r2SCAN meta-GGA gives orthorhombic SrMgF<sub>4</sub> in Pmn2<sub>1</sub> (remark: doubtful: it includes the strain energy of another functional's geometry) an energy of formation of -3.90 eV per atom.
revPBE+D3(BJ) predicts that matlockite (PbFCl) has a shear modulus (Hill average) of 19.69 GPa, a Young's modulus (Hill average) of 52.52 GPa, an elastic constant C11 of 79.11 GPa, an elastic constant C12 of 36.94 GPa and an elastic constant C13 of 42.03 GPa.
r2SCAN meta-GGA gives monoclinic Ru<sub>5</sub>Rh in C2/m (biaxial ε<sub>∥</sub> = +2.4%, (001) plane) a density of states within about 0.2 eV of the Fermi level of 1.083 states/eV per atom and a mean in-plane stress, positive in tension of 15.45 GPa.
DFT (PBE) predicts that orthorhombic IrCo<sub>2</sub>NiAl<sub>4</sub> in Pmmm has a density of states within about 0.2 eV of the Fermi level of 0.421 states/eV per atom, a spin polarisation near the Fermi level of 13.50 % and a largest spin moment on one atom of 0.427 μB.
DFT (PBEsol) predicts that monoclinic BaS<sub>2</sub> in C2/c (biaxial ε<sub>∥</sub> = +1%, (001) plane) (remark: without LO-TO splitting) has a top optical phonon of 455 cm⁻¹. Experimentally, BaS2 (C2/c) has a highest zone-centre phonon of 474 cm⁻¹ (nanostructure, Raman).
DFT-LDA predicts that an isolated sheet of HfMoS<sub>4</sub> (ε<sub>biax</sub> = +2.25% in plane) has a work function of 6.44 eV.
DFT (PBEsol) gives orthorhombic Y<sub>2</sub>AlN<sub>3</sub> in Immm (remark: doubtful) a mean electron mass of 0.27 electron masses.
DFT (PBEsol) predicts that trigonal Cd<sub>4</sub>S<sub>3</sub>Te in P3m1 has an energy of formation of -0.52 eV per atom.